[rev-vdW-DF2] W₃MoS₄Te₂Se₂ in #6: formation energy = -0.64 eV/atom
[r²SCAN] Nb₃TiO₈ in #65: formation energy = -2.90 eV/atom
[GGA-PBE] PbSi5 in C2/m (remark: doubtful: it includes the strain energy of another functional's geometry): formation energy = 0.22 eV/atom
[GGA-PBE] LaCoSi in #129: formation energy = -0.66 eV/atom
[PET-OMAD-S (machine-learned potential)] Bi2Te3-type In2Te3 in R-3m (remark: doubtful: it includes the strain energy of another functional's geometry): formation energy = -0.25 eV/atom [experiment: In2Te3 (F-43m): formation enthalpy -47.4 kcal/mol (298 K, combustion calorimetry)]
[PET-MAD-S 1.6 (machine-learned potential)] GeSi2 in P3m1: formation energy = 0.00 eV/atom
[MACE-MPA-0 (machine-learned potential)] RhCo in #38: formation energy = 0.06 eV/atom
[GGA-PBEsol] LaYV2O8 in I-4m2: formation energy = -3.03 eV/atom
[GGA-PBE] MnTe2 in Fd-3m: formation energy = -0.22 eV/atom [experiment: MnTe2 (Pa-3): formation enthalpy -125 kJ/mol (at 298 K, from electromotive forces at 300–450 K)]
[rVV10] Hf₂RuNi in #225 (remark: doubtful: it includes the strain energy of another functional's geometry): formation energy = -0.56 eV/atom
[PBE+D3(BJ)] ordered Bi₂S₀.₅Se₂.₅ in #12, free-standing 2D crystal, 1 layer: formation energy = -0.34 eV/atom
[GGA-PBEsol] TiIrSi2 in P21/m: formation energy = -0.69 eV/atom
[GGA-PBE] dinickel boride in #140: formation energy = -0.30 eV/atom [experiment: formation enthalpy -63.8 kJ/mol (tetragonal, 298 K)]
[optB88-vdW] ordered InSe₀.₅S₀.₅ in #186, free-standing 2D crystal, 1 layer (remark: doubtful: it includes the strain energy of another functional's geometry): formation energy = -0.48 eV/atom
[SevenNet-0 (machine-learned potential)] MgMnMo₂N₄ in #164: formation energy = -0.60 eV/atom
[PBE+D3(BJ)] SbNbTe4 in Pmn21: formation energy = -0.14 eV/atom